{"compound": "Sc9B6N4H4", "space_group": "P3m1", "method": "DFT (r2SCAN)", "bulk modulus B_0 [GPa]": 158}
{"compound": "MoIn23Sc8S48", "space_group": "#146", "method": "DFT (r2SCAN)", "bulk modulus B_0 [GPa]": 85}
{"compound": "Cs2RbCuWTeS4", "space_group": "P21/m", "method": "DFT-PBEsol", "bulk modulus B_0 [GPa]": 12}
{"compound": "Sc29S35", "space_group": "#148", "method": "r²SCAN+rVV10", "bulk modulus B_0 [GPa]": 70}
{"compound": "Ni3Li2O2F4", "space_group": "#12", "method": "r²SCAN+U", "bulk modulus B_0 [GPa]": 92}
{"compound": "Hf3GeO8", "space_group": "#121", "method": "DFT (r2SCAN)", "bulk modulus B_0 [GPa]": 229}
{"compound": "BiInLa", "space_group": "#129", "method": "r²SCAN+rVV10", "bulk modulus B_0 [GPa]": 49}
{"compound": "Th(CO3)(OH)2", "space_group": "P21", "method": "r²SCAN+rVV10", "bulk modulus B_0 [GPa]": 67}
{"compound": "bismuth arsenide", "space_group": "#160", "method": "r²SCAN+rVV10", "bulk modulus B_0 [GPa]": 46}
{"compound": "MgHf(BO3)2", "space_group": "R-3", "method": "r²SCAN+rVV10", "bulk modulus B_0 [GPa]": 157}
{"compound": "Ga2S3", "space_group": "Cmc21", "method": "r²SCAN+rVV10", "bulk modulus B_0 [GPa]": 27, "experimental value": "Ga2S3 (Cc): bulk modulus = 49 GPa (powder, high-pressure X-ray diffraction data of Lai et al.)"}
{"compound": "Au4CuK", "space_group": "#65", "method": "DFT (r2SCAN)", "bulk modulus B_0 [GPa]": 87}